[r²SCAN+rVV10] CsK4Cl5 (C2/m, No. 12): average volume per atom = 35.3 Å3/atom
[r²SCAN+rVV10] Rb2MoSe4 (Pnma, No. 62): average volume per atom = 32.6 Å3/atom
[r2SCAN] TaNb2Mn3C (Fdd2, No. 43): average volume per atom = 14.2 Å3/atom
[r2SCAN] NaTlPb2 (P4/mmm, No. 123): average volume per atom = 28.9 Å3/atom
[HSE06] HfW2O8 (C2/m): average volume per atom = 17.0 Å3/atom
[r²SCAN+D4] C2NS5Cl (P1): average volume per atom = 19.6 Å3/atom
[r²SCAN+rVV10] CsSi2O3N (P6322, No. 182): average volume per atom = 15.4 Å3/atom
[r2SCAN] TiMo2B2 (P4/mbm): average volume per atom = 11.2 Å3/atom
[PBE] Ni2Ta4O11 (P1, No. 1): average volume per atom = 12.6 Å3/atom
[r2SCAN] C2N2SBr2 (P21/m, No. 11): average volume per atom = 23.4 Å3/atom
[r²SCAN+U] Cr3V2O10 (Cm, No. 8): average volume per atom = 9.8 Å3/atom
[r2SCAN] LaLuMgHfO6 (P21): average volume per atom = 12.5 Å3/atom
[PBE] Cs2CrTe2 (Ibam, No. 72): average volume per atom = 44.9 Å3/atom
[r2SCAN] Mg4(CN2)N2 (P2/m, No. 10): average volume per atom = 14.6 Å3/atom
[r2SCAN] La3Ru (Pnma, No. 62): average volume per atom = 31.1 Å3/atom
[PBE] YNi (P63/mmc): average volume per atom = 21.0 Å3/atom; vs experimental value: YNi (Pnma): volume 20.34 Å³/atom (diffraction)
[HSEsol] RbPb2Br5 (Cmmm, No. 65): average volume per atom = 38.2 Å3/atom; vs experimental value: RbPb2Br5 (I4/mcm): volume 32.05 Å³/atom (diffraction)
[PBEsol] CoTi4Te4 (I4/m, No. 87): average volume per atom = 20.2 Å3/atom
[PBE] NaAlSbCl7 (Cc, No. 9): average volume per atom = 34.4 Å3/atom
[r2SCAN] V2O5 (Cc): average volume per atom = 19.0 Å3/atom; vs experimental value: V2O5 (Pmmn): volume 12.91 Å³/atom (diffraction)
[r²SCAN+U] KCo2F7 (C2/m, No. 12): average volume per atom = 12.5 Å3/atom
[PBE] Sc3ReC4 (Immm, No. 71): average volume per atom = 11.7 Å3/atom
[r2SCAN] Ta2Co3Ni (R-3m, No. 166): average volume per atom = 12.8 Å3/atom
[r2SCAN] W2Ni2BeB (Pmn21, No. 31): average volume per atom = 10.6 Å3/atom
[r2SCAN] MgCdC (F-43m, No. 216): average volume per atom = 14.7 Å3/atom
[r2SCAN] NbV2O6 (P42/mnm): average volume per atom = 10.5 Å3/atom
[r²SCAN+rVV10] Na2V2OSe2 (I4/mmm, No. 139): average volume per atom = 17.4 Å3/atom
[PBE] LaOsIr3B4 (P2, No. 3): average volume per atom = 13.2 Å3/atom
[r2SCAN] Hf3Ti5Al4 (P-3m1, No. 164): average volume per atom = 17.7 Å3/atom
[r²SCAN+D4] LiTeOF5 (C2/m, No. 12): average volume per atom = 12.2 Å3/atom
[r²SCAN+U+rVV10] K3Fe2Cl9 (R3m, No. 160): average volume per atom = 25.0 Å3/atom
[PBE] Fe2O3 (Cc, No. 9): average volume per atom = 15.1 Å3/atom; vs experimental value: Fe2O3 (R-3c): volume 10.06 Å³/atom (diffraction)